Calculated properties

alpha-quartz silica in P3221, No. 154, under biaxial strain of +0.5% in the (0001) plane / HSE06 / calculated E_gap: 7.66 eV [lab value: unstrained SiO2 (quartz, P3121): band gap = 9.0 eV (approximate)]
zinc telluride, under biaxial strain of -0.8% in the (001) plane / bond-order (force field) / volume per atom: 27.2 A^3/atom [lab value: unstrained ZnTe (F-43m): volume = 28.22 Å³/atom (diffraction)]
Sn3HfS8 in R-3m, No. 166 / PBE / formation enthalpy: -0.62 eV/atom
rhodochrosite (manganese carbonate) in R-3c, No. 167, -0.5% [11-20] uniaxial strain / PBEsol / average lateral strain: 0.185 %
Rb2TaNbO6 in Pmm2 / GW (G0W0@PBE) / calculated E_gap: 3.67 eV
RuFeTe4 in P2/m / WC / formation enthalpy: -0.17 eV/atom
Li2AgBi in Pm-3m / SCAN (remark: doubtful: it includes the strain energy of another functional's geometry) / formation enthalpy: -0.32 eV/atom
α-cesium lead triiodide in Pm-3m, No. 221, under 1 GPa pressure / PET-OMat-S (machine-learned potential) / volume per atom: 49.5 A^3/atom [lab value: CsPbI3 (Pnma) at ambient pressure: volume = 44.51 Å³/atom (295 K, diffraction)]
Ba6GeN2Te in P-6m2, No. 187 / HSE06 / calculated E_gap: 0.64 eV
In2Al2N3Sb in P3m1, at 2 GPa / LDA / density of states within about 0.2 eV of the Fermi energy: 0.149 states/eV per atom
ZnSiAs2 in I-42d, on the lattice of CdSiAs2 / LDA / direction-averaged hole mass m_h (harmonic mean): 0.062 mₑ
AlGa2P3 in Cm, No. 8 / PBE / volume per atom: 21.2 A^3/atom
zinc-blende GaAs in F-43m, +1.5% biaxial strain in the (110) plane / PBE / softest optical mode frequency at q = 0 (negative if unstable): 241.6 cm⁻¹
La2GaAlO6 in C2/m / SCAN / m_e*: 0.67 mₑ
TiSi2O6 in C222, -2% biaxial strain in the (001) plane / PBE / volume per atom: 15.7 A^3/atom
cesium dichloroiodide in R-3m, No. 166 / GW (G0W0@PBE) / calculated minimum vertical band gap: 4.769 eV
Al2GaAsSb2 in P3m1, No. 156 / PBE (remark: without LO-TO splitting) / ω_max(Γ): 340 cm⁻¹
Sn3La5 in P63/mcm, No. 193 / PET-OMAD-S (machine-learned potential) (remark: doubtful: it relaxed to a cell whose proportions differ from the given one's by over 8%) / volume per atom: 32.2 A^3/atom
InAuSbCl in Pmn21, No. 31 / PBE+D3(BJ) / ρ: 8.117 g/cc / average nearest-neighbor distance ⟨d_NN⟩: 2.598 Å / unit-cell edge length a: 3.379 Å / b-axis lattice constant: 9.829 Å / lattice parameter c: 5.778 Å / Sb-site bond length averaged over the 4 nearest neighbours: 2.990 Å
TaBaO3 in Pm-3m, No. 221 / PBE / volume per atom: 14.0 A^3/atom
La2VMoN4 in P-6m2, +3% biaxial strain in the (0001) plane, other dimensions held / PBE / density of states within about 0.2 eV of the Fermi energy: 0.467 states/eV per atom / total energy per atom referenced to zero strain: 24.09 meV atom⁻¹ / half-trace of the in-plane stress tensor (compression negative): 9.615 GPa
Ba2TiSnO6 in Fm-3m, at 8 GPa / PBEsol / volume per atom: 12.8 A^3/atom
BaSrHf2O6 in P4/mmm, +0.8% biaxial strain in the (110) plane / PBEsol / total energy per atom referenced to zero strain: 0.365 meV atom⁻¹ / half-trace of the in-plane stress tensor (compression negative): 2.645 GPa
ordered Zr0.25Ti0.75Si in Pm, No. 6, under biaxial strain of -2% in the (001) plane / PET-OMat-S (machine-learned potential) / volume per atom: 15.4 A^3/atom
ilmenite magnesium titanate, -2% [11-20] uniaxial strain / rigid-ion Morse (force field) / volume per atom: 10.5 A^3/atom [lab value: unstrained MgTiO3 (R-3): volume = 10.25 Å³/atom (diffraction)]
ZnHgSeTe in R3m, No. 160, under biaxial strain of +1.2% in the (0001) plane / PET-OMAD-S+D3(BJ) (machine-learned potential) / softest optical mode frequency at q = 0 (negative if unstable): 25.06 cm⁻¹
cuprous aluminate in I-42d, No. 122, under biaxial strain of +2.4% in the (001) plane / PBEsol (remark: doubtful) / density of states within about 0.2 eV of the Fermi energy: 0.105 states/eV per atom / total energy per atom referenced to zero strain: 5.170 meV atom⁻¹
SnTiS4 in Imma, No. 74 / PBEsol / volume per atom: 21.2 A^3/atom
Sc3InN4 in C2/m, -1% biaxial strain in the (001) plane / PBE / m_e*: 0.46 mₑ
Ge2ZrHfO6 in P4/mmm, No. 123 / PBE / volume per atom: 14.0 A^3/atom
antimony selenoiodide in Pnma, No. 62, under biaxial strain of -1.2% in the (100) plane / PBE+D3(BJ) / volume per atom: 30.2 A^3/atom [lab value: unstrained SbSeI (Pnma): volume = 31.15 Å³/atom (diffraction)]
GeSi2 in I-4m2 / LDA / volume per atom: 20.7 A^3/atom